Crystal & Symmetry & System & Functional & Theoretical E$_{g}$ [eV] & observed \\
\hline
CS$_{2}$ & Cmce & - & HSE06+D3 & 4.3 & - \\
LaMnAl$_{6}$ & P4/mmm & same cell size and shape as SrMnAl$_{6}$ & HSE06 & 0.0 & - \\
La$_{4}$AgZn$_{2}$Al & C2/m & R-3m-type ordering & HSE06 & 0.0 & - \\
Cs$_{2}$CrBr$_{6}$ & Fm-3m & +3% uniaxial deformation along [110] & MS-B86bl & 0.0 & - \\
PbBeZn$_{2}$Se$_{4}$ & P3m1 & - & r²SCAN & 0.5 & - \\
ordered In$_{0.5}$Al$_{0.5}$As & P3m1 & - & GW (G₀W₀@r2SCAN) & 1.5 & - \\
ScTiPbN & P-3m1 & P-3m1-ordered, unlike-pair fraction 0% & HSE06 & 0.0 & - \\
Ru$_{2}$CuAl$_{6}$ & Immm & - & PBEsol & 0.0 & - \\
NiGeOS & P4/nmm & - & HSE06 & 0.0 & - \\
Ag4HgGe2S7 & Cc & - & B1WC & 1.6 & - \\
CdAsI & P2$_{1}$/m & biaxially strained by +3% in the (001) plane & HSE06+D3(BJ) & 0.0 & - \\
Ga$_{5}$N$_{2}$As$_{3}$ & R3m & - & r²SCAN & 0.0 & - \\
W$_{2}$V$_{2}$STe$_{7}$ & P3m1 & - & LDA & 0.0 & - \\
Rb3TaTe4 & I-43m & - & SCAN & 1.6 & - \\
LaY$_{2}$RhPd$_{2}$Al$_{3}$ & Amm2 & +1.5% uniaxial deformation along [001] & PBEsol & 0.0 & - \\
Ta$_{2}$Se & P4/nmm & - & r2SCAN+D3(BJ) & 0.0 & band gap 0 eV (a metal, no gap) \\
cubic TiS$_{2}$ & - & -1.6% uniaxial deformation along [001] & ωB97X & 4.2 & unstrained TiS2 (C6, P-3m1): optical gap 0.7 eV (298 K, Ti1+xS2, x near 0) \\
TiV2W & Immm & -3% biaxial strain in the (100) plane & HSE06 & 0.0 & - \\
Hf$_{2}$TaS$_{2}$Se$_{4}$ & P3m1 & -1.6% uniaxial deformation along [0001] & HSE06 & 0.0 & - \\
Ba$_{3}$HfTi$_{2}$O$_{9}$ & Amm2 & - & HSE06 & 4.0 & - \\
MgGeP2 & I-42d & - & HSE06 & 2.1 & MgGeP2 (sphalerite, F-43m): band gap 2.0 eV \\
MgHg$_{2}$Be$_{2}$S$_{5}$ & I-4m2 & - & revTPSS & 1.4 & - \\
Ta$_{2}$NbMo$_{3}$ & R-3m & - & HSE06 & 0.0 & - \\
C$_{2}$N$_{4}$O$_{4}$Te$_{3}$ & C2/c & - & r2SCAN+D3(BJ) & 0.7 & - \\
Y2ZnIn & Imm2 & - & HSE06 & 0.0 & - \\
Ca$_{2}$ReO$_{4}$ & I4/mmm & same cell size and shape as Ca$_{2}$MnO$_{4}$ & r2SCAN+SOC & 0.0 & - \\
BaSc$_{2}$Se$_{4}$O$_{12}$ & P-1 & - & HSEsol & 5.5 & - \\
Pt3Rh2Al & Cmmm & - & HSE06 & 0.0 & - \\
AuCl3 & P21/c & - & r2SCAN+D3(BJ) & 1.4 & - \\
NiCuSn & Imma & at a pressure of 4.5 GPa & r²SCAN & 0.0 & - \\
C$_{4}$H$_{3}$Cl$_{2}$NS & P2$_{1}$/c & - & LDA & 3.0 & - \\
KAlSe$_{2}$ & I4/mcm & - & optPBE-vdW & 2.8 & - \\